ordered In₀.₅Ga₀.₅N (P3m1); GFN1-xTB (tight binding); average volume per atom 15.0 Å3/atom
AlGa₃P₂As₂ (Pmm2), [001] axis strained by +2%, remaining dimensions unchanged; PBE; strain energy per atom 2.865 meV atom⁻¹; uniaxial stress (tension positive) 2.202 GPa
omega-Ti, (101̄0) in-plane biaxial strain of +3%; LDA; average volume per atom 16.4 Å3/atom [lab value: unstrained Ti (P63/mmc): volume 17.66 Å³/atom (diffraction)]
ordered AlTe₀.₅Se₀.₅ (R3m), same cell size and shape as Ga₂TeSe; PBEsol; calculated lowest direct bandgap 0.827 eV
MnCd₃Te₄ (Pmm2), (001) in-plane biaxial strain of +1.5%; r2SCAN+rVV10; me* 0.14 m₀
ordered Sn₀.₇₅Si₀.₂₅O₂ (Immm), biaxially strained by +2.25% in the (001) plane, cell otherwise fixed; PBEsol; hole effective mass mh* harmonically averaged over directions 1.439 m₀; strain energy per atom 17.45 meV atom⁻¹; average of the two in-plane principal stresses (tension taken as positive) 11.07 GPa
ordered Sn₀.₈Si₀.₂Se₂ (P3̄m1); optB88-vdW (remark: doubtful: the gap is so narrow that the bands may be inverted); me* 0.35 m₀
Ba4ICl7 (Pm); LDA; Debye temperature ΘD from the average sound velocity 201.2 K
Zr₂SSeTe₂ (P3m1); PBE+D3(BJ); average volume per atom 26.2 Å3/atom
PbS (Fm3̄m), same cell size and shape as BaS; r2SCAN; avg. NN distance rNN 3.211 Å; avg. NN distance at the Pb site (6 neighbors) 3.211 Å
β-quartz SiO₂; GLLB-SC (remark: doubtful); hole effective mass mh* harmonically averaged over directions 2.593 m₀
In₂SSeTe (R3m); PBE+D3(BJ); average volume per atom 25.7 Å3/atom
ordered Ga₀.₇₅Al₀.₂₅Sb (P3m1); PBEsol; average volume per atom 29.2 Å3/atom
CuMgAsBr (P4/mmm); PET-OMat-S (machine-learned potential); ΔEf -0.29 eV atom⁻¹
CdSO4 (Cmcm), on the lattice of MgSO4; LDA+U; calculated band-gap energy 3.77 eV
Pb₃Si₄Ge₇ (Cm); PET-OMat-S (machine-learned potential); average volume per atom 26.2 Å3/atom
karrooite (Ti₂MgO₅) (Cmcm), (100) in-plane biaxial strain of -1%; rigid-ion Morse (force field); strain energy per atom 1.581 meV atom⁻¹; average of the two in-plane principal stresses (tension taken as positive) -2.186 GPa
InNaO₂ (R3̄m), -2% [112̄0] uniaxial strain; LAK; me* 0.31 m₀
Al3As2Sb (P3m1); PET-OMat-S (machine-learned potential); G_Hill 34.33 GPa; VRH Young's modulus 86.18 GPa; C11 107.8 GPa; C12 34.93 GPa; C13 29.93 GPa; C33 123.1 GPa
In₄P₃Cl₃ (Cm); MACE-MPA-0 (machine-learned potential) (remark: without LO-TO splitting); highest phonon wavenumber at q = 0 (without LO–TO splitting) 445 cm^-1
NiO, sheet, -0.75% biaxial strain in its plane; HSE03 (remark: doubtful: the cells may be in different spin or electronic states, so their differences needn't come from the stated change); net spin moment 0.01 μB per atom
AlGa₂P₃ (P3m1); HSE06@PBE; calculated band-gap energy 2.25 eV
ordered Ga₀.₅Al₀.₅P (Pmc2₁); PBEsol; calculated density 3.245 g/cc; avg. NN distance rNN 2.358 Å; cell length a 3.850 Å; cell length b 6.661 Å; length of lattice vector c 6.333 Å; avg. NN distance at the P site (4 neighbors) 2.362 Å
BN (F4̄3m), under an applied pressure of 3 GPa; PBEsol (remark: without LO-TO splitting); highest phonon wavenumber at q = 0 (without LO–TO splitting) 1057 cm^-1 [lab value: BN (zinc blende (cubic), F-43m) at ambient pressure: highest zone-centre phonon 1056 cm⁻¹ (Raman scattering)]